Simulation summary

Ti3C2As (space group P63/mmc, #194), -2% biaxial strain in the (10-10) plane
functional: PET-OMAD-S (machine-learned potential)
cell volume per atom: 11.6 Å^3/atom

C11H17NO3 (space group P1)
functional: HSE06+D3
cell volume per atom: 8.5 Å^3/atom
expt.: volume = 8.79 Å³/atom (150 K, diffraction)

Mg2GeSiO6 (space group Cc, #9), -1.2% uniaxial strain along [001]
functional: r²SCAN
cell volume per atom: 10.4 Å^3/atom

Al2Ru (space group I4/mmm, #139)
functional: MACE-MPA-0 (machine-learned potential)
cell volume per atom: 13.8 Å^3/atom

MnMoAs (space group P-43m, #215)
functional: HSE06
cell volume per atom: 14.9 Å^3/atom

PbCuAu2S4 (space group I-42m, #121)
functional: PET-OMat-S (machine-learned potential)
cell volume per atom: 23.2 Å^3/atom

Al2Co3Nb (space group P4/mmm, #123)
functional: SevenNet-0 (machine-learned potential)
cell volume per atom: 12.7 Å^3/atom

aluminium diboride (AlB2) (space group P6/mmm, #191), +1% uniaxial strain along [11-20]
functional: r2SCAN+rVV10
cell volume per atom: 8.5 Å^3/atom

MgCdRh8Zn4Si2 (space group I4/mmm)
functional: SevenNet-l3i5 (machine-learned potential)
cell volume per atom: 14.1 Å^3/atom

Co3Fe3Mn (space group Fmm2, #42), -1.2% uniaxial strain along [010]
functional: MACE-MPA-0 (machine-learned potential)
cell volume per atom: 11.5 Å^3/atom

Se2S (space group P21, #4), at 2 GPa
functional: rev-vdW-DF2
cell volume per atom: 23.4 Å^3/atom

WSn2S4Se2 (space group P3m1)
functional: r2SCAN+D3(BJ)
cell volume per atom: 22.5 Å^3/atom

BaSrTi2O6 (space group P4mm)
functional: r²SCAN
cell volume per atom: 12.4 Å^3/atom

L10 AuCu (space group P4/mmm), -4.5% biaxial strain in the (100) plane
functional: HSE06
cell volume per atom: 14.6 Å^3/atom
expt.: unstrained AuCu (P4/mmm): volume = 14.39 Å³/atom (diffraction)

C2ZnN2S2 (space group C2/m, #12), at 0.5 GPa
functional: LDA+U
cell volume per atom: 15.0 Å^3/atom

ZnCu2SiSSe3 (space group P1, #1)
functional: HSE06
cell volume per atom: 20.7 Å^3/atom

Nb2Si3C5 (space group I-4m2, #119)
functional: r²SCAN
cell volume per atom: 11.9 Å^3/atom

Sr2Cs2PAs (space group P4mm, #99)
functional: LAK
cell volume per atom: 40.8 Å^3/atom

Y2RePt3Si4 (space group P-4m2)
functional: HSE12
cell volume per atom: 16.9 Å^3/atom

In4NP2As (space group Pm)
functional: PET-OMAD-S (machine-learned potential)
cell volume per atom: 23.2 Å^3/atom

Ni3CoSi4 (space group Pmc21, #26), -3% biaxial strain in the (001) plane
functional: GFN1-xTB (tight binding)
remark: doubtful: it relaxed to a cell whose proportions differ from the given one's by over 8%
cell volume per atom: 12.9 Å^3/atom

Y4SnPTe2 (space group Cmmm), P2/m order with 62% unlike pairs
functional: PBEsol
cell volume per atom: 26.6 Å^3/atom

RbCs3OI2 (space group Immm, #71)
functional: r²SCAN
cell volume per atom: 45.7 Å^3/atom

SnSb3 (space group I4/mmm, #139)
functional: PBEsol
cell volume per atom: 28.5 Å^3/atom